How well do first-principles methods describe Ti4GaC3 (P63/mmc)?

Lattice constant c: expt.: 23.44 Å (single crystal, single-crystal X-ray diffraction) | calculated: r2SCAN 23.19 Å
Lattice constant a: expt.: 3.069 Å (single crystal, single-crystal X-ray diffraction); 3.06 Å (MAX phase) | calculated: r2SCAN 3.083 Å